Ba3Ge2 in P4_32_12 by PBEsol → a 6.247 angstrom, cell parameter along the c axis 17.03 angstrom, mass density 5.569 g/cc, avg. NN distance r_NN 3.058 angstrom, minimum atomic pair distance r_min 2.595 angstrom
CsRbNaScF6 in F-43m, strontium dopant on a cesium site (Sr_Cs), 1 in 4 by PBEsol → a 8.619 angstrom, mean distance between the dopant and its 12 nearest neighbours 2.817 angstrom, change in average atomic volume -2.609 %
TlGeF3, two-dimensional crystal by PBEsol → a 4.722 angstrom, lattice parameter b 5.802 angstrom, separation of the outermost nuclei along the surface normal 5.206 angstrom
Bi2Sb2Se3Te3 in Cm by PBE → a 21.27 angstrom, lattice parameter b 4.258 angstrom, cell parameter along the c axis 7.371 angstrom, mass density 6.418 g/cc, avg. NN distance r_NN 2.935 angstrom, β angle of the conventional unit cell 96.78 degrees
InGa2Al2As5 in Cm, Zn substituting for Ga (site 1 of 2), 1 in 6 by PBEsol → a 7.043 angstrom, lattice parameter b 4.071 angstrom, cell parameter along the c axis 16.73 angstrom, mean distance between the dopant and its 4 nearest neighbours 2.449 angstrom, change in average atomic volume -0.367 %
4H-Ge in P63/mmc by r2SCAN → a 4.003 angstrom, cell parameter along the c axis 13.13 angstrom [measured: a = 3.99, c = 13.107 Å (4-layer polytype, powder X-ray diffraction refinement)]
In5P2As3 in R3m by PBE → a 4.311 angstrom, cell parameter along the c axis 52.80 angstrom, mass density 5.046 g/cc, avg. NN distance r_NN 2.620 angstrom, minimum atomic pair distance r_min 2.586 angstrom
Sc2InN3 in P-3m1, under +3% of biaxial strain in the (0001) plane ({111} on the underlying cubic axes) by LDA → a 3.287 angstrom, cell parameter along the c axis 7.567 angstrom
NbWSe2Te2 in P-6m2 by rev-vdW-DF2 → a 3.493 angstrom, cell parameter along the c axis 13.33 angstrom
FeYAsS in P4/nmm by PBE → a 4.449 angstrom, cell parameter along the c axis 7.990 angstrom, mass density 5.285 g/cc, avg. NN distance r_NN 2.529 angstrom, minimum atomic pair distance r_min 2.398 angstrom
WVO4 in Cmmm by LDA → a 6.608 angstrom, lattice parameter b 6.749 angstrom, cell parameter along the c axis 2.718 angstrom, mass density 8.186 g/cc, avg. NN distance r_NN 1.917 angstrom, minimum atomic pair distance r_min 1.904 angstrom
In2O3 in R3m, cerium dopant on an indium site (Ce_In) (5-fold site), 1 in 14 by r2SCAN → a 3.539 angstrom, cell parameter along the c axis 18.98 angstrom, mean distance between the dopant and its 5 nearest neighbours 2.177 angstrom, change in average atomic volume 2.256 %